First-principles data

Calculations on a neutral Ga-on-Se antisite defect (GaSe) (site 6 of 6) in ordered In0.875Ga0.125Te0.25Se0.75 (P3m1) (48-atom cell) with r2SCAN+rVV10 yield a computed largest gap near E_F of 0.518 eV and a computed highest occupied to lowest unoccupied eigenvalue gap of 0.000 eV.
Calculations on a Ti substitutional on Ni (TiNi) in trirutile-type NiO6Ta2 (1 in 4) with PBEsol (remark: doubtful: the moment doesn't fit the electron count, so bands are partly filled on this k-mesh) yield a computed largest gap near E_F of 0.652 eV and a computed highest occupied to lowest unoccupied eigenvalue gap of 0.000 eV.
With HSE06, we obtain for stannite-type CdCu2SnTe4 (remark: doubtful) a computed largest gap near E_F of 0.691 eV.
With WC, we obtain for FHK2 (R-3m) a computed largest gap near E_F of 3.501 eV and a computed highest occupied to lowest unoccupied eigenvalue gap of 3.501 eV.
In the lab, undoped NbO4Y (monoclinic fergusonite, C2/c) shows a band gap of 4.55 eV (powder, UV-vis diffuse reflectance). With PBEsol, we obtain for a Te substitutional on Nb (TeNb) in scheelite NbO4Y (1 in 10) (remark: doubtful) a computed largest gap near E_F of 1.735 eV.
Calculations on a Zn substitutional on Si (ZnSi) in tetragonal S2Si (I-42d) (1 in 8) with LDA (remark: doubtful: the moment doesn't fit the electron count, so bands are partly filled on this k-mesh) yield a computed largest gap near E_F of 2.322 eV and a computed highest occupied to lowest unoccupied eigenvalue gap of 0.000 eV.
With PBEsol, we obtain for a Hg substitutional on Zn (HgZn) (site 1 of 3) in Cd2MgS6Zn3 (Cm) (1 in 9) a computed largest gap near E_F of 1.581 eV and a computed highest occupied to lowest unoccupied eigenvalue gap of 1.581 eV.
With r2SCAN+rVV10, we obtain for a Mn substitutional on Fe (MnFe) in F3Fe (I41/amd) (1 in 8) a computed largest gap near E_F of 1.028 eV and a computed highest occupied to lowest unoccupied eigenvalue gap of 1.028 eV.